Crystal  Symmetry  System  Theory  Remark  Result  lab value
Ta3NbN4O4  #8  point defect C_N (next to 1 Nb and 1 Ta), x_C = 8.33%  DFT (r2SCAN)  -  unit-cell edge length a 13.14 angstrom; lattice constant b 3.864 angstrom; unit cell dimension c 6.756 angstrom; ⟨dNN⟩ (dopant site, 2-fold coordination) 1.997 angstrom; per-atom volume change ΔV/V0 0.655 %  -
ThCu2Ge2  #139  (100) facet, 4.1 Å thick  DFT (r2SCAN)  doubtful: it includes the strain energy of another functional's geometry  specific surface energy 1.46 J/m2  -
hafnium(IV) oxide (HfO2)  #137  (100) facet, 10.7 Å thick  RPBE  -  ionization potential 5.50 eV  -
As2S3  P21/c  sheet, 2 layers  hybrid DFT (HSE06)  -  conduction band minimum below the vacuum level 3.70 eV  -
wurtzite SiGe  -  -  DFT (PBE)  -  V/N 22.1 Å³ per atom  -
tetragonal PbTiO3  P4mm  H substituting for O (next to 1 Ti), 16.7% H  revTPSS  doubtful: the moment doesn't fit the electron count, so bands are partly filled on this k-mesh  net spin magnetization integrated over the cell 0.749 Bohr magnetons; largest on-site spin moment 0.352 Bohr magnetons  -
Sn3PbTe4  Pm-3m  -  SevenNet-l3i5 (machine-learned potential)  -  formation energy from the elements -0.32 eV per atom  -
BiSbSe2Te  #160  -  HSE06@PBE  -  calculated minimum direct band gap 0.689 eV  BiSbSe2Te (tetradymite solid solution, R-3m): band gap 0.3 eV (77 K, scanning tunneling spectroscopy)
NbW2Mo2  #8  (010) facet, 6.8 Å thick  DFT (PBE)  -  work function φ 4.68 eV  -
InGaAsSb  #156  (11-20) facet, 8.6 Å thick  PBE+D3  doubtful: it includes the strain energy of another functional's geometry  specific surface energy 0.39 J/m2  -
InGaN2  #156  neutral point defect V_In (site 2 of 3), supercell size: 36 atoms  r²SCAN+rVV10  -  net spin magnetization integrated over the cell 3 Bohr magnetons; largest on-site spin moment 0.554 Bohr magnetons  -
GaSe  -  Si substituting for Ga in a sheet, 1 in 18  DFT (PBE)  doubtful  work function φ 3.81 eV  -
HfZr  #187  (11-20) facet, 7.9 Å thick  PW91  -  work function φ 3.14 eV  -
TaMo3N4  #164  (10-10) facet, 12.3 Å thick  WC  -  work function φ 4.51 eV  -
Ga2PSb  #156  (11-20) facet, 4.1 Å thick  DFT (PBE)  -  conduction band minimum below the vacuum level 3.77 eV  -
cobalt tetraboride (CoB4)  #58  -  DFT (PBEsol)  without LO-TO splitting  highest phonon wavenumber at q = 0 (without LO–TO splitting) 916 1/cm  -